Task: estimate the AM05 result for the (11-20) CaMg surface (R-3m) (3.7 Å thin film).
Answer: electron work function 1.8 eV

Q: What does BLYP give for the (10-10) L1₁-ordered PtCu surface (6.3 Å thin film)?
A: The electron work function is 4.9 eV.

Q: What does DFT-r2SCAN give for a nitrogen-for-oxygen substitution (NO) in CsBe₂BO₃F₂ (R32) (site fraction 1/12)?
A: The net spin magnetization integrated over the cell is 1 μB and the highest spin moment of any atom is 0.425 μB.

Q: What does DFT-PBE give for a neutral lattice vacancy (VNb) in columbium (simulation box of 32 atoms) (remark: doubtful)?
A: The average DOS within approximately ±0.4 eV of the Fermi level is 1.281 states/eV per atom.

Q: What does DFT-r2SCAN give for the (11-20) CuPt-ordered InAs₀.₅Sb₀.₅ surface (8.9 Å thin film)?
A: The EA is 3.9 eV.

Task: estimate the BLYP result for neutral interstitial bismuth (Biᵢ) in Ge₂BiSbTe₅ (P1) (simulation box of 36 atoms).
Answer: computed largest gap near E_F 0.211 eV and computed gap between the highest occupied and lowest unoccupied levels 0.000 eV

Q: What does DFT-r2SCAN give for HfWC (P3m1)?
A: The average DOS within approximately ±0.4 eV of the Fermi level is 0.311 states/eV per atom.

Q: What does PBE+D3(BJ) give for an ultrathin sheet of Hf₃ZrSe₇Te (Cm) (1 layer thick)?
A: The ΔE_f is -1.2 eV/atom.

Q: What does PET-OMat-S (machine-learned potential) give for ordered Pt₃Si₁.₅Ge₀.₅ (C2/m)?
A: The polycrystalline transverse sound velocity is 2.144 km s⁻¹ and the θ_D from elastic constants is 287.3 K.

Q: What does DFT-r2SCAN give for a neutral Ga-on-As antisite in GaAlPAs (Pmm2) (32-atom cell, from the pure elements)?
A: The formation energy is 3.1 eV.

When HfC (Fm-3m) is measured, the work function is 3.4 eV.
Task: estimate the DFT-PBEsol result for the (110) NaCl-type hafnium(IV) carbide surface (9.7 Å thin film).
Answer: electron work function 3.6 eV

Q: What does TPSS give for a neutral vacancy on the antimony sublattice (VSb) in Al₃PAsSb (P3m1) (simulation box of 24 atoms)?
A: The highest spin moment of any atom is 0.072 μB.

Measurements on Ge (Fd-3m) find a volume of 22.63 Å³/atom (diffraction).
Task: estimate the MACE-MPA-0 (machine-learned potential) result for hexagonal-diamond Ge (P63/mmc).
Answer: mean atomic volume 24 Å^3/atom

Task: estimate the DFT (LDA) result for the (110) RhNiAl₂ surface (P4/mmm) (4.2 Å thin film) (remark: doubtful: it includes the strain energy of another functional's geometry).
Answer: surface formation energy 2.1 J/m2

Task: estimate the HSEsol result for InGaAl₂O₆ (Cm) (remark: doubtful: it includes the strain energy of another functional's geometry).
Answer: formation energy referenced to the Cm phases of GaAlO₃ and InAlO₃ -27.05 meV atom⁻¹

Q: What does DFT-r2SCAN give for a neutral C-on-Si antisite (next to 2 C) in Si4CGe3 (Amm2) (32-atom cell, from the pure elements) (remark: doubtful: it includes the strain energy of another functional's geometry)?
A: The formation energy is 4.0 eV.

Measurements on Mn2V2O7 (alpha, triclinic, P-1) find an ordered moment of 5.19 μB (single crystal, for Mn, 4 K, single-crystal neutron diffraction refinement).
Q: What does DFT (LDA) give for manganese(II) pyrovanadate (C2/m)?
A: The highest spin moment of any atom is 4.382 μB.

Task: estimate the DFT (LDA) result for the (10-10) GaSn surface (P6₃/mmc) (11.5 Å thin film) (remark: doubtful: it includes the strain energy of another functional's geometry).
Answer: surface formation energy 0.6 J/m2

Q: What does DFT-r2SCAN give for the (11-20) ordered Sn₀.₂₅Si₀.₇₅C surface (R3m) (8.1 Å thin film) (remark: doubtful: it includes the strain energy of another functional's geometry)?
A: The surface formation energy is 2.3 J/m2.

Q: What does DFT-PBEsol give for the (001) surface of MoCo2B4 (Immm) (12.4 Å film)?
A: The average DOS within approximately ±0.2 eV of the Fermi level is 0.400 states/eV per atom.

Q: What does DFT-PBE give for the (010) vanadium(IV) oxide surface (Pnma) (3.9 Å thin film)?
A: The mean nearest-neighbour distance is 1.787 Å, the film thickness (nucleus to nucleus) is 2.348 Å and the minimum atomic pair distance r_min is 1.778 Å.

Task: estimate the PET-MAD-S 1.6 (machine-learned potential) result for the (11-20) hcp yttrium surface (9.0 Å thin film).
Answer: surface formation energy 1.1 J/m2

Q: What does r2SCAN+rVV10 give for ReMoO₆ (P4mm)?
A: The average DOS within approximately ±0.4 eV of the Fermi level is 0.175 states/eV per atom.

Q: What does RPBE give for Cd₄S₃O (Pm-3m) (remark: doubtful: the cell and its end members may not have kept one structure)?
A: The formation energy referenced to the Fm-3m phases of CdO and CdS is 105.1 meV atom⁻¹.

Task: estimate the DFT-PBE result for an ultrathin sheet of tantalum disulphide.
Answer: electron work function 5.9 eV

Q: What does DFT (LDA) give for an ultrathin sheet of Tl₂Ti₂AsPSe₁₀ (Cm) (2-layer-thick film)?
A: The EA is 5.1 eV.

Task: estimate the DFT-r2SCAN result for the (11-20) ordered NiAs₀.₅Sb₀.₅ surface (P-6m2) (3.8 Å thin film).
Answer: average DOS within approximately ±0.2 eV of the Fermi level 0.517 states/eV per atom

Task: estimate the r2SCAN+rVV10 result for TaPbS2 (P63/mmc) (remark: doubtful).
Answer: average DOS within approximately ±0.4 eV of the Fermi level 0.339 states/eV per atom

Task: estimate the r2SCAN+rVV10 result for an ultrathin sheet of α-plumbous oxide (P4/nmm) (2-layer-thick film).
Answer: EA 2.2 eV

In the lab, Ag (Fm-3m) shows a mean surface energy of 1.14 J/m² (crystal-vapor).
Task: estimate the DFT-PBE result for the (0001) metallic silver surface (R-3m) (7.0 Å thin film) (remark: doubtful: it includes the strain energy of another functional's geometry).
Answer: surface formation energy 0.7 J/m2

Q: What does DFT (LDA) give for the (001) titanium(III) nitride surface (14.6 Å thin film)?
A: The average DOS within approximately ±0.2 eV of the Fermi level is 0.448 states/eV per atom.

Task: estimate the HSE03 result for In2GaAl3P6 (P31m).
Answer: computed energy band gap 2.1 eV